| Formula | Symmetry | System | Theory | Remark | Result | experimental value |
|---|---|---|---|---|---|---|
| AgLuOSe | P4/nmm | - | DFT-PBEsol | - | wavenumber of the lowest-lying optical phonon at the Brillouin zone centre (negative if imaginary) 25.76 cm-1 | - |
| Pb3SSeTe | P3m1 | - | DFT-PBEsol | doubtful | direction-averaged hole mass m$_h$ (harmonic mean) 0.106 m_0 | - |
| NbV$_8$ | I4/mmm | - | MACE-MPA-0 (machine-learned potential) | - | B$_0$ 168 GPa | - |
| SrSbAsO$_6$ | P$\bar{3}$1c | - | DFT-PBEsol | - | Hill-averaged shear modulus G$_H$ 53.70 GPa; modulus of elasticity (Hill average) 138.3 GPa; frequency of the highest optical mode at Γ in the computed cell 713.1 cm-1; optical transition energy (median) 9.412 eV; total energy with respect to the P312-ordered phase -1.390 meV per atom; VRH Poisson's ratio 0.288 | - |
| WSSe | Pm | - | GFN1-xTB (tight binding) | doubtful: it relaxed to a cell whose proportions differ from the given one's by over 8% | direction-averaged hole mass m$_h$ (harmonic mean) 0.716 m_0 | - |
| NiFe$_7$ | Pmmm | - | hybrid DFT (HSE06) | - | ΔE$_f$ -0.09 eV per atom | - |
| MoKCs$_2$Br$_6$ | Fm$\bar{3}$m | - | DFT-PBEsol | - | B$_0$ 17 GPa | - |
| ordered Ge$_{2.5}$Si$_{2.5}$C | Cm | uniaxially strained by +1.6% along [010] | DFT-PBEsol | - | density of states N(E) averaged over approximately E$_F$ ± 0.4 eV 0.172 states/eV per atom; strain energy 1.379 meV per atom; σ$_{uniaxial}$ (tensile > 0) 1.688 GPa | - |
| Cu$_2$MgI$_4$ | I$\bar{4}$2m | - | DFT (LDA) | - | electron effective mass 0.20 m_0 | - |
| BiMn$_2$Na$_3$O$_6$ | C2 | ε$_{biax}$ = +2.25% in the (001) plane | DFT-PBEsol | - | total magnetic moment per atom 0.00 Bohr magnetons per atom | - |
| SrMnSb2 | P4/nmm | - | r2SCAN+SOC | - | total magnetic moment per atom 0.00 Bohr magnetons per atom | - |
| TiAg6Al6 | Immm | on the lattice of TiCu6Al6 | DFT (r2SCAN) | - | density of states N(E) averaged over approximately E$_F$ ± 0.4 eV 0.332 states/eV per atom | - |
| V3Ta5 | P4/mmm | -1% biaxial strain in the (001) plane | DFT (r2SCAN) | - | unit-cell edge length a 3.155 Å; length of lattice vector c 13.03 Å; mass per unit volume 13.55 g/cc; mean nearest-neighbor separation 2.719 Å; smallest first-neighbour distance of vanadium 2.710 Å; longest center-to-vertex distance in the V coordination polyhedron 2.744 Å | - |
| AlZnZr$_2$ | P4/mmm | - | DFT (LDA) | - | density of states N(E) averaged over approximately E$_F$ ± 0.2 eV 0.797 states/eV per atom; ⟨v$_F$⟩ 3.446 10⁵ m/s; Hill-averaged shear modulus G$_H$ 49.78 GPa; modulus of elasticity (Hill average) 131.3 GPa; c$_{11}$ 149.0 GPa; c$_{12}$ 111.7 GPa | - |
| LiTiRhSn | F-43m | - | DD-r2SCANH | - | calculated direct gap E$_g$,dir 1.909 eV | - |
| AlNiTi$_6$ | Pm$\bar{3}$ | - | DFT (r2SCAN) | - | B$_0$ 126 GPa | - |
| Heusler Co$_2$MnSi | - | ε$_{biax}$ = +1.6% in the (001) plane | SCAN | - | total magnetic moment per atom 1.25 Bohr magnetons per atom | unstrained Co2MnSi (Fm-3m): saturation moment per atom = 1.235 μB (polycrystal, 4.2 K, magnetisation at 70 kOe) |
| Pb$_3$MgSe$_2$Te$_2$ | Cmm2 | in the unit cell of MgHg$_3$Se$_2$Te$_2$ | DFT (r2SCAN) | - | mean nearest-neighbor separation 2.668 Å; average nearest-neighbor distance at the 4-coordinate Pb site 2.893 Å | - |
| 4H-GeC | - | -4.5% strain along the [0001] axis, no transverse cell relaxation | LMBJ | - | direction-averaged hole mass m$_h$ (harmonic mean) 0.427 m_0 | - |
| Pb$_2$RbF$_5$ | I4/mmm | - | r2SCAN+rVV10 | - | c$_{13}$ 12.34 GPa; c$_{33}$ 43.74 GPa; c$_{44}$ 14.74 GPa; VRH Poisson's ratio 0.269; polycrystalline longitudinal sound velocity 3.064 km/s; isotropic aggregate V$_S$ 1.723 km/s | - |
| Al$_4$NiAgRu$_2$ | P4mm | - | PET-OMat-S (machine-learned potential) | - | c$_{44}$ 82.19 GPa; VRH Poisson's ratio 0.299; polycrystalline longitudinal sound velocity 5.663 km/s; isotropic aggregate V$_S$ 3.031 km/s; Debye characteristic temperature from elastic data 418.5 K | - |
| PdHf$_2$Si$_2$ | P4/mbm | - | revTPSS | doubtful: it includes the strain energy of another functional's geometry | ΔE$_f$ -0.96 eV per atom | - |
| HgIrSe$_4$ | P2/m | - | hybrid DFT (HSE06) | doubtful: it includes the strain energy of another functional's geometry | ΔE$_f$ -0.23 eV per atom | - |
| ZrRh6Au2 | Immm | - | SOGGA | - | mean atomic volume 14.7 Å³/atom | - |
| CdAlHg$_6$Ca$_8$ | Cmmm | - | DFT-PBEsol | - | mean atomic volume 25.7 Å³/atom | - |
| Ag$_3$RuNb$_2$ | P6$_3$/mmc | - | DFT-PBEsol | - | mean atomic volume 16.8 Å³/atom | - |
| Ru$_2$Ir$_3$Cr | Amm2 | uniaxially strained by -0.5% along [010] | vdW-DF-cx | - | density of states N(E) averaged over approximately E$_F$ ± 0.2 eV 0.766 states/eV per atom | - |
| rhombohedral KNbO3 | R3m | +2.25% shear strain between [11-20] and [1-100] | DFT-PBEsol | - | electron effective mass 0.57 m_0 | - |
| Mg3HgZnTe5 | R3m | - | hybrid DFT (HSE06) | - | calculated E$_g$ 1.48 eV | - |
| AlCd$_2$AgSe$_4$ | Cm | uniaxially strained by -1.5% along [100] | PET-OMat-S (machine-learned potential) | - | mean atomic volume 27.5 Å³/atom | - |
| Al$_3$Pd$_2$RhY$_2$La | Amm2 | - | DFT (r2SCAN) | - | unit-cell edge length a 4.099 Å; b lattice parameter 12.35 Å; length of lattice vector c 7.242 Å; mass per unit volume 6.461 g/cc; mean nearest-neighbor separation 2.759 Å; smallest first-neighbour distance of lanthanum 3.000 Å | - |
| MoZr$_4$HfSi$_4$ | P4/m | in the unit cell of HfTi$_4$MoSi$_4$ | DFT (r2SCAN) | - | mean nearest-neighbor separation 2.487 Å; average nearest-neighbor distance at the 6-coordinate Zr site 2.625 Å | - |